Simulation summary

| Formula | Symmetry | Case | Method | Result | expt. |
|---|---|---|---|---|---|
| TaNi2 | - | (110) film, about 11 Å thick, with Ti for the outermost Ni | r2SCAN | E_vac − EF 4.52 eV | - |
| rock-salt YP | Fm-3m | - | PET-OMat-S (machine-learned potential) | average volume per atom 22.8 Å³ per atom | volume = 22.69 Å³/atom (diffraction) |
| orthorhombic MoSi4Ti (110) surface | No. 22 | 8.1 Å slab | PBE | average DOS within approximately ±0.2 eV of the Fermi level 0.516 states/eV per atom | - |
| orthorhombic CoNi2Si6 (100) surface | No. 71 | 5.7 Å slab | PW91 | E_vac − EF 4.84 eV | - |